| Compound | Symmetry | System | Functional | Remark | Result | measured |
|---|---|---|---|---|---|---|
| RuCuAl6 | Fm-3m, no. 225 | - | PBEsol | - | lowest optical phonon at the zone centre (negative if imaginary) 101.9 cm⁻¹; electron-phonon coupling constant λ 0.739; electrons' mean free path at 300 K 5.262 nm | - |
| hexagonal diamond Si | P63/mmc | +0.5% uniaxial strain along [0001] | modified Tersoff (force field) | - | volume 20.1 Å³ per atom | unstrained Si (Fd-3m): volume 20.02 Å³/atom (300 K, diffraction) |
| CsKH2S2 | Pm | +2% biaxial strain in the (100) plane, other dimensions held | PBEsol | - | lowest optical phonon at the zone centre (negative if imaginary) 34.32 cm⁻¹; mean electronic relative permittivity 2.912; long-wavelength refractive index (mean over directions) 1.706 | - |
| Ag2La3In | P4/mmm | on the lattice of Mg2La3In | LDA | doubtful: the average over energy may be far from the value at the Fermi level itself, and can even change the other way | density of states within about 0.2 eV of the Fermi level 1.146 states/eV per atom | - |
| TiMo2Al | Ama2 | - | PET-MAD-S 1.6 (machine-learned potential) | - | lowest optical phonon at the zone centre (negative if imaginary) 147.7 cm⁻¹ | - |
| ScZrTaO6 | P42nm | -2.4% biaxial strain in the (001) plane | PBEsol | - | calculated smallest direct gap 3.433 eV | - |
| BaEu4Y | P4/mmm, no. 123 | - | SevenNet-l3i5 (machine-learned potential) | - | lowest optical phonon at the zone centre (negative if imaginary) 24.52 cm⁻¹ | - |
| BaNi2Cu3 | P6/mmm | - | r2SCAN+SOC | - | calculated band gap 0.00 eV | - |
| MgBeGe2P4 | I-4, no. 82 | - | PET-OMAD-S (machine-learned potential) | - | formation energy -0.24 eV per atom | - |
| SrVO2 | C2/m | - | PBEsol | doubtful: the gap is so narrow that the bands may be inverted | hole mass (harmonic mean over directions) 1.828 m_e | - |
| WRu2Cu | Cmcm, no. 63 | - | r2SCAN | - | resistivity at 300 K 48.8 μΩ cm | - |
| Rb2SrMgSb2 | P-4m2, no. 115 | - | PBEsol | doubtful | static dielectric constant 13.7 | - |